WSe2, sheet, on the lattice of WS2 / GGA-PBEsol / calculated band gap: 1.44 eV
Ti3TaNb4Ru8 (P4mm, No. 99), (100) biaxial strain, ε = -0.5% / GGA-PBE / density of states within about 0.4 eV of the Fermi level: 0.793 states/eV per atom / mean in-plane stress, positive in tension: -1.970 GPa
CoPd2Ni3 (Amm2, No. 38), biaxially strained by -3.6% in the (001) plane, cell otherwise fixed / GGA-PBE / calculated band gap: 0.00 eV
HfSSe, isolated sheet / rSCAN (remark: doubtful) / electron affinity: 5.01 eV
Zn4SiGe3N8 (P1, No. 1), under uniaxial strain of -2.4% in the [010] direction / r2SCAN meta-GGA / lattice constant a: 5.436 Å / lattice constant b: 5.303 Å / lattice constant c: 6.389 Å / density: 5.588 g/cm³ / mean distance to the nearest neighbour: 1.851 Å / shortest distance from Si to its first shell of neighbours: 1.743 Å
K3CuCr2O8 (P-3m1) / GGA-PBE (remark: doubtful) / electron effective mass: 2.57 electron masses
kyawthuite (bismuth antimonate) / GLLB-SC / calculated smallest direct gap: 4.915 eV
B1 niobium carbide / PET-OMat-S (machine-learned potential) / volume: 11.4 Å³ per atom; vs experiment: volume 11.16 Å³/atom (diffraction)
Ru2FeSi (Fm-3m, No. 225) / GGA-PBE / density: 9.236 g/cm³ / mean distance to the nearest neighbour: 2.556 Å / lattice constant a: 5.903 Å / mean distance from the Fe site to its 8 nearest neighbours: 2.556 Å
WMoS4 (P-6m2, No. 187), (0001) biaxial strain, ε = +2% / SevenNet-l3i5+D3(BJ) (machine-learned potential) / energy relative to the unstrained cell: 11.79 meV/atom / mean in-plane stress, positive in tension: 5.212 GPa
Ba2TiRuO6 (Pmm2), +2.25% shear strain between [010] and [100] / GGA-PBE / calculated band gap: 0.00 eV
PbZnSe2 (R-3m, No. 166), 1 GPa / r2SCAN meta-GGA / volume: 23.4 Å³ per atom